First-principles data

* SnGe2STe2 (P3m1): DFT-r2SCAN enthalpy of formation -0.15 eV atom⁻¹
* CaAuAlSi2 (I-4m2): LAK average volume per atom 18.8 Å³ per atom
* Ba$_2$AgO$_4$ (I4/mmm): WC (remark: doubtful: the average over energy may be far from the value at the Fermi level itself, and can even change the other way) average DOS within approximately ±0.2 eV of the Fermi level 0.351 states/eV per atom
* Hf$_2$ZrTi$_3$Nb$_3$Pd$_3$ (Cmm2): optB86b-vdW (remark: doubtful: it includes the strain energy of another functional's geometry) enthalpy of formation -0.34 eV atom⁻¹
* Ba$_4$N$_2$FI (R-3m): DFT-HSE06 elastic stiffness coefficient c$_{13}$ 26.32 GPa, elastic stiffness coefficient c$_{33}$ 72.16 GPa, elastic stiffness coefficient c$_{44}$ 18.75 GPa, ν$_H$ 0.297, polycrystalline longitudinal elastic wave velocity v$_l$ 3.560 km/s, polycrystalline transverse sound velocity 1.914 km/s
* Na$_3$Ag$_3$Sb$_2$ (R-3m), -1% uniaxial strain along [0001]: r2SCAN0 calculated direct band gap 1.909 eV, energy difference ΔE with respect to the unstrained lattice 0.341 meV/atom, stress along the uniaxial loading direction (positive for tension) -0.421 GPa
* Ti$_2$BTe (R-3m): DFT-PBEsol elastic Debye temperature θ$_D$ 471.8 K
* Co$_2$Zn$_2$Ge (P-3m1): HSEsol (remark: doubtful: the average over energy may be far from the value at the Fermi level itself, and can even change the other way) average DOS within approximately ±0.2 eV of the Fermi level 0.357 states/eV per atom
* Rb3Ag3Sb2 (R-3m): DFT-PBEsol (remark: doubtful: two programs disagree under PBEsol) ν$_H$ 0.303, polycrystalline longitudinal elastic wave velocity v$_l$ 2.461 km/s, polycrystalline transverse sound velocity 1.307 km/s, elastic Debye temperature θ$_D$ 136.3 K
* Rh4Ga3Ge (P4/mmm): DFT-PBEsol average DOS within approximately ±0.2 eV of the Fermi level 0.390 states/eV per atom, Voigt–Reuss–Hill shear modulus 59.41 GPa, isotropic Young's modulus in the Voigt–Reuss–Hill (VRH) scheme 162.7 GPa, elastic stiffness coefficient c$_{11}$ 327.8 GPa, elastic stiffness coefficient c$_{12}$ 105.3 GPa, elastic stiffness coefficient c$_{13}$ 188.7 GPa
* TlBr$_2$I (C2/m): RPA@r2SCAN enthalpy of formation -0.67 eV atom⁻¹
* As2O3 (P31c), at 5 GPa: HISS calculated direct band gap 4.302 eV; vs observed: As2O3 (monoclinic, P21/c) at ambient pressure: band gap = 4.0 eV
* Bi2Se3 (P-421c): DFT-r2SCAN calculated band gap E$_g$ 1.09 eV; vs observed: Bi2Se3 (R-3m): band gap = 0.3 eV (298 K)
* Hf$_3$NbPd$_2$ (P4mm): DFT-PBEsol bulk resistivity × MFP, basal plane 13.59 10⁻¹⁶ Ω m², ρλ along the c-axis 25.01 10⁻¹⁶ Ω m², ν$_H$ 0.351, polycrystalline longitudinal elastic wave velocity v$_l$ 4.230 km/s, polycrystalline transverse sound velocity 2.026 km/s, elastic Debye temperature θ$_D$ 256.8 K
* K$_2$GaF$_5$ (P4/mmm): DFT-HSE06 effective mass of electrons 0.58 mₑ
* ordered CaMg$_{0.5}$Cd$_{0.5}$O$_2$ (Cmmm): HSE06+BSE BSE refractive index at 589 nm 2.131
* Ag$_2$CdSe$_4$ (I4$_1$/a): LAK (remark: doubtful: it includes the strain energy of another functional's geometry) enthalpy of formation -0.07 eV atom⁻¹
* In$_2$AlSbAs$_2$ (Cm): PET-OMAD-S (machine-learned potential) elastic Debye temperature θ$_D$ 240.7 K
* SiC (Imm2), at 16 GPa: DFT-r2SCAN average volume per atom 10.5 Å³ per atom; vs observed: SiC (R3m) at ambient pressure: volume = 10.33 Å³/atom (diffraction)
* CaBiS$_3$ (C2/m): DFT-PBEsol (remark: without LO-TO splitting) top zone-centre optical mode 390 cm-1
* Heusler MgNi2In (Fm-3m): DFT-r2SCAN calculated band gap E$_g$ 0.00 eV
* LaCuIrP$_2$ (I-4m2): DFT-PBEsol elastic stiffness coefficient c$_{33}$ 161.7 GPa, elastic stiffness coefficient c$_{44}$ 84.39 GPa, intraband plasma frequency ω$_p$ (isotropic average) 3.746 eV, in-plane Drude plasma frequency 3.392 eV, intraband plasma frequency ω$_p$ (E ∥ c) 4.370 eV, (ρλ)_avg over directions 17.68 10⁻¹⁶ Ω m²
* NaSe2F2 (C2/m): DFT-r2SCAN average volume per atom 18.5 Å³ per atom
* rocksalt ZrN, +4.5% shear strain between [001] and [110]: DFT-r2SCAN lowest q = 0 optical phonon frequency ν$_{opt}$ (minus sign if imaginary) 479.9 cm-1